1. CaTiO3 (P4/mbm): DFT-LDA calculated minimum vertical band gap 2.067 eV; vs lab value: CaTiO3 (orthorhombic perovskite, Pnma): smallest direct gap 3.5 eV (Gamma-Gamma, approximate)
2. Pt$_8$SeS$_7$ (P1, triclinic), uniaxial strain ∥ [010]: +1.6%, transverse dimensions constant: DFT (PBEsol) calculated minimum vertical band gap 0.230 eV
3. Ga$_2$PSb (Pmc2$_1$, orthorhombic): HSE06 hybrid DFT calculated minimum vertical band gap 0.862 eV
4. CsTaAs2O8 (C2/m), -1% biaxial strain in the (010) plane: LC-ωPBE calculated minimum vertical band gap 10.76 eV
5. scheelite CaWO$_4$, +1.5% [001] uniaxial strain: r2SCAN meta-GGA calculated minimum vertical band gap 4.502 eV
6. Ga4Al4Te3SeS4 (P3m1), -4.5% uniaxial strain along [11-20], other dimensions held: HSE06+D3 calculated minimum vertical band gap 1.007 eV, elastic strain energy 18.09 meV per atom, applied uniaxial stress (σ > 0 for tension) -4.963 GPa
7. C$_7$H$_7$ClO$_4$ (P$\bar{1}$, triclinic): HSE06+D3(BJ) calculated minimum vertical band gap 3.940 eV
8. SnGe$_3$Se$_3$Te (Amm2, orthorhombic), (100) plane strained biaxially by +2%, remaining dimensions unchanged: r2SCAN meta-GGA calculated minimum vertical band gap 0.756 eV
9. rutile HfO$_2$: GW (G₀W₀@PBEsol) calculated minimum vertical band gap 5.654 eV; vs lab value: HfO2 (monoclinic, P21/c): smallest direct gap 5.61 eV (powder, 300 K, diffuse reflectance)
10. hexagonal ZnTe (P6$_3$mc, hexagonal), under biaxial strain of -2.4% in the (10$\bar{1}$0) plane: DD-r2SCANH calculated minimum vertical band gap 2.322 eV; vs lab value: ZnTe (P63mc): band gap 2.3 eV (nanostructure, micro-photoluminescence of single nanowires at room temperature)
11. HfS$_3$ (Cmcm, orthorhombic): N12 calculated minimum vertical band gap 1.012 eV; vs lab value: HfS3 (monoclinic ZrSe3-type, P21/m): smallest direct gap 2.3 eV (nanostructure, UV-vis-NIR absorption)
12. Pb5GeO8 (P-1), +2% biaxial strain in the (001) plane, other dimensions held: r2SCAN+rVV10 calculated minimum vertical band gap 2.635 eV
13. SnTe (Pnma, orthorhombic), +1.8% [010]/[001] shear strain: r2SCAN+rVV10 calculated minimum vertical band gap 0.744 eV; vs lab value: unstrained SnTe (rock-salt, Fm-3m): band gap 0.3 eV (0 K, direct)
14. NaAg$_3$HfTe$_4$ (P$\bar{4}$3m, cubic): DFT (PBEsol) calculated minimum vertical band gap 2.003 eV
15. AlGa$_3$Te$_3$Se (Cm, monoclinic), under biaxial strain of +1% in the (001) plane: HSE06+D3 calculated minimum vertical band gap 1.308 eV, elastic strain energy 1.733 meV per atom, average in-plane stress (σ$_{xx}$ + σ$_{yy}$)/2 (tensile > 0) 0.975 GPa
16. CsNaBi$_2$Ti$_4$O$_{12}$ (Amm2, orthorhombic), under biaxial strain of -0.5% in the (001) plane: HSE06 hybrid DFT calculated minimum vertical band gap 4.198 eV, elastic strain energy 0.482 meV per atom, average in-plane stress (σ$_{xx}$ + σ$_{yy}$)/2 (tensile > 0) -0.937 GPa
17. BaCaPb (Pnma), -1.5% biaxial strain in the (100) plane, other dimensions held: HSE06 hybrid DFT calculated minimum vertical band gap 0.698 eV
18. In$_2$AlGaSe$_6$ (P1, triclinic), +0.75% [001] uniaxial strain: HSE06 hybrid DFT calculated minimum vertical band gap 2.006 eV
19. TiPtO4 (C2/m): SCAN+rVV10 calculated minimum vertical band gap 2.127 eV
20. Bi$_2$S$_2$Se (R$\bar{3}$m, rhombohedral): r2SCAN meta-GGA calculated minimum vertical band gap 1.082 eV
21. In$_2$Al$_2$BP$_5$ (Cm, monoclinic): GW (G₀W₀@r2SCAN) calculated minimum vertical band gap 1.577 eV
22. TeSe$_3$O (P1, triclinic), +3% [010] uniaxial strain: HSE06 hybrid DFT calculated minimum vertical band gap 1.980 eV
23. CuNbO$_3$ (R$\bar{3}$, rhombohedral): GW (G₀W₀@HSE06) calculated minimum vertical band gap 2.271 eV, median energy of optical transitions 3.907 eV; vs lab value: CuNbO3 (C2/m): smallest direct gap 2.09 eV (powder, diffuse reflectance)
24. TlTeS (P2$_1$/c, monoclinic): MVS (remark: doubtful: the gap is so narrow that the bands may be crossed or inverted) calculated minimum vertical band gap 0.353 eV
25. CSe$_2$ (Cmce, orthorhombic), under an applied pressure of 4 GPa: GW (G₀W₀@HSE06) calculated minimum vertical band gap 2.676 eV
26. Sc$_6$InBAl$_4$N$_{12}$ (Cm, monoclinic): HSE06 hybrid DFT calculated minimum vertical band gap 3.170 eV
27. cubic antiperovskite Sr$_3$SiO (Pm$\bar{3}$m, cubic): HSE06 hybrid DFT calculated minimum vertical band gap 0.310 eV; vs lab value: Sr3SiO (Pnma): optical gap 0.84 eV (from a Tauc plot for a direct gap, at room temperature, by diffuse reflectance, on a pressed powder)
28. Ba$_2$HfO$_4$ (I4/mmm, tetragonal): GW (G₀W₀@PBE) calculated minimum vertical band gap 4.969 eV
29. C$_3$H$_3$BrO$_2$ (Cmc2$_1$, orthorhombic), under an applied pressure of 4 GPa: HSE06+D3 calculated minimum vertical band gap 3.962 eV, median energy of optical transitions 10.42 eV
30. NaLaZr$_2$O$_6$ (R3, rhombohedral), at the lattice parameters of NaLaTi$_2$O$_6$: r2SCAN-L (remark: doubtful: the cell isn't fully relaxed) calculated minimum vertical band gap 4.451 eV
31. RbCaSbCl$_6$ (P312, trigonal): B3PW91 calculated minimum vertical band gap 4.878 eV
32. Sr$_6$AsP$_2$At$_3$ (C2/m, monoclinic), +1% [100] uniaxial strain: HSE06 hybrid DFT calculated minimum vertical band gap 2.218 eV